DFT results

geikielite (MgTiO3) (R-3); DFT-PBE; unit cell dimension a: 5.096 Å; length of lattice vector c: 14.02 Å; calculated density: 3.797 g/cm3; average nearest-neighbor distance ⟨dNN⟩: 1.913 Å; shortest Ti–X distance (X in the first shell): 1.875 Å; maximum first-shell bond length around titanium: 1.875 Å [lab value: a = 5.054, c = 13.898 Å (ilmenite, ceramic, hexagonal setting, X-ray diffraction), density = 3.85 g/cm³ (hexagonal, 298 K)]
CdSnSb2 (R3m, No. 160), -0.75% [1-100] uniaxial strain; DFT-PBEsol; unit cell dimension a: 4.602 Å; length of lattice vector c: 22.30 Å; calculated density: 5.750 g/cm3; average nearest-neighbor distance ⟨dNN⟩: 2.780 Å; shortest Sb–X distance (X in the first shell): 2.728 Å; maximum first-shell bond length around antimony: 2.916 Å
BST 50/50 (BaSrTi2O6) (Cm, No. 8), -1% [010] uniaxial strain; DFT-PBEsol; unit cell dimension a: 7.986 Å; b-axis lattice constant: 7.776 Å; length of lattice vector c: 3.946 Å; calculated density: 5.646 g/cm3; average nearest-neighbor distance ⟨dNN⟩: 2.056 Å; shortest Ti–X distance (X in the first shell): 1.862 Å
silver(I) tellurite (Ag2TeO3) (Pma2, No. 28); rev-vdW-DF2; unit cell dimension a: 10.49 Å; b-axis lattice constant: 5.233 Å; length of lattice vector c: 3.262 Å; calculated density: 7.261 g/cm3; average nearest-neighbor distance ⟨dNN⟩: 2.111 Å
corderoite (Hg3S2Cl2), 1 GPa; DFT-PBE; unit cell dimension a: 9.085 Å; calculated density: 6.527 g/cm3; average nearest-neighbor distance ⟨dNN⟩: 2.567 Å; shortest S–X distance (X in the first shell): 2.435 Å; maximum first-shell bond length around sulfur: 2.435 Å; relative volume change: -3.763 % [lab value: Hg3S2Cl2 (I213) at ambient pressure: a = 8.949 Å (diffraction); Hg3S2Cl2 (corderoite, I213) at ambient pressure: density = 6.827 g/cm³ (from X-ray cell)]
TaNb2WC4 (Pmm2, No. 25), under biaxial strain of +4.5% in the (001) plane; DFT-PBEsol; unit cell dimension a: 2.978 Å; b-axis lattice constant: 3.118 Å; length of lattice vector c: 10.08 Å; calculated density: 10.62 g/cm3; average nearest-neighbor distance ⟨dNN⟩: 2.260 Å; shortest C–X distance (X in the first shell): 2.202 Å
LiCuClBr (P3m1, No. 156); DFT-PBEsol; unit cell dimension a: 3.876 Å; length of lattice vector c: 6.417 Å; calculated density: 3.696 g/cm3; average nearest-neighbor distance ⟨dNN⟩: 2.359 Å
monoclinic InGaO3 (C2/m, No. 12); DFT-PBE; unit cell dimension a: 11.36 Å; b-axis lattice constant: 3.192 Å; length of lattice vector c: 6.858 Å; calculated density: 6.426 g/cm3; average nearest-neighbor distance ⟨dNN⟩: 1.991 Å; ∠(a, c) of the conventional cell: 104.9 degrees
WTiO4 (Cmmm, No. 65), -1% [001] uniaxial strain; DFT-PBEsol; unit cell dimension a: 6.650 Å; b-axis lattice constant: 6.881 Å; length of lattice vector c: 2.812 Å; calculated density: 7.632 g/cm3; average nearest-neighbor distance ⟨dNN⟩: 1.971 Å; shortest Ti–X distance (X in the first shell): 1.962 Å
Mo (Im-3m); DFT-PBEsol; unit cell dimension a: 3.131 Å; calculated density: 10.38 g/cm3; average nearest-neighbor distance ⟨dNN⟩: 2.711 Å [lab value: a = 3.147 Å (bcc, high-purity compact metal), density = 10.2 g/cm³ (cubic)]
RbMnO2 (P1, No. 1); PBE+U; unit cell dimension a: 6.635 Å; b-axis lattice constant: 7.948 Å; length of lattice vector c: 8.640 Å
SrCrSi2O7 (Cmcm, No. 63); PBE+U; unit cell dimension a: 5.368 Å; b-axis lattice constant: 14.81 Å; length of lattice vector c: 7.112 Å
wurtzite copper monochloride, under biaxial strain of -1% in the (0001) plane; DFT-PBE; unit cell dimension a: 3.792 Å; length of lattice vector c: 6.408 Å; calculated density: 4.120 g/cm3; average nearest-neighbor distance ⟨dNN⟩: 2.325 Å; shortest Cu–X distance (X in the first shell): 2.325 Å; maximum first-shell bond length around copper: 2.359 Å [lab value: unstrained CuCl (nantokite, F-43m): density = 4.14 g/cm³ (measured specific gravity); unstrained CuCl (wurtzite, P63mc): a = 3.91, c = 6.42 Å (298 K)]
Sn9Si7 (Cm, No. 8), under biaxial strain of +2.4% in the (001) plane; DFT-PBEsol; unit cell dimension a: 8.784 Å; b-axis lattice constant: 8.756 Å; length of lattice vector c: 11.83 Å; calculated density: 4.617 g/cm3; average nearest-neighbor distance ⟨dNN⟩: 2.586 Å; shortest Si–X distance (X in the first shell): 2.430 Å
Mg2Cu3Ag (R-3m); DFT (LDA); unit cell dimension a: 4.876 Å; length of lattice vector c: 12.71 Å; calculated density: 6.611 g/cm3; average nearest-neighbor distance ⟨dNN⟩: 2.601 Å
TbCrTeO6 (P-31c, No. 163); PBE+U; unit cell dimension a: 5.192 Å; length of lattice vector c: 9.862 Å
NbWS2Te2 (P3m1, No. 156), +0.5% [1-100] uniaxial strain; PBE+D3(BJ); unit cell dimension a: 3.405 Å; length of lattice vector c: 12.89 Å; calculated density: 7.673 g/cm3; average nearest-neighbor distance ⟨dNN⟩: 2.546 Å; shortest Nb–X distance (X in the first shell): 2.442 Å; maximum first-shell bond length around niobium: 2.447 Å
ZrPtSe4 (P2/m, No. 10), -1.5% [100] uniaxial strain; PBE+D3(BJ); unit cell dimension a: 5.801 Å; b-axis lattice constant: 3.764 Å; length of lattice vector c: 6.055 Å; calculated density: 7.574 g/cm3; average nearest-neighbor distance ⟨dNN⟩: 2.583 Å; shortest Zr–X distance (X in the first shell): 2.664 Å
Sr2Ti2O3Se3 (Cmmm, No. 65), 1.5 GPa; DFT-PBE; unit cell dimension a: 7.568 Å; b-axis lattice constant: 9.411 Å; length of lattice vector c: 5.174 Å; calculated density: 5.010 g/cm3; average nearest-neighbor distance ⟨dNN⟩: 2.357 Å; shortest O–X distance (X in the first shell): 1.935 Å
HfAu2 (I4/mmm, No. 139); DFT-PBEsol; unit cell dimension a: 3.520 Å; length of lattice vector c: 8.651 Å; calculated density: 17.74 g/cm3; average nearest-neighbor distance ⟨dNN⟩: 2.870 Å; shortest Hf–X distance (X in the first shell): 2.875 Å; maximum first-shell bond length around hafnium: 2.881 Å [lab value: a = 3.52 Å (MoSi2 type)]
Pr2Co7BP2 (P6/mmm, No. 191); DFT-PBE; unit cell dimension a: 5.220 Å; length of lattice vector c: 13.57 Å
SnGe3Si12 (R3m); DFT-r2SCAN; unit cell dimension a: 3.921 Å; length of lattice vector c: 77.02 Å; calculated density: 3.272 g/cm3; average nearest-neighbor distance ⟨dNN⟩: 2.379 Å; shortest Ge–X distance (X in the first shell): 2.402 Å; maximum first-shell bond length around germanium: 2.408 Å
Cd3Mg4O7 (Imm2, No. 44); DFT-r2SCAN; unit cell dimension a: 3.341 Å; b-axis lattice constant: 23.58 Å; length of lattice vector c: 4.831 Å; calculated density: 4.767 g/cm3; average nearest-neighbor distance ⟨dNN⟩: 2.019 Å; shortest Cd–X distance (X in the first shell): 2.194 Å
WMo2S4TeSe, two-dimensional structure; DFT-PBEsol; unit cell dimension a: 3.225 Å; b-axis lattice constant: 16.62 Å; average nearest-neighbor distance ⟨dNN⟩: 2.435 Å; distance between the outermost atomic planes: 3.700 Å; shortest Mo–X distance (X in the first shell): 2.377 Å; maximum first-shell bond length around molybdenum: 2.706 Å